When Si0.5Ge0.5 (diamond-type random alloy, Fd-3m) is measured, the highest zone-centre phonon is 490 cm⁻¹ (film, 300 K, Raman scattering). According to Tersoff (force field), SiGe (P63mc) (+1% biaxial strain in the (10-10) plane, other dimensions held) (remark: without LO-TO splitting) has a highest-frequency Γ mode without LO–TO splitting of 438 cm-1.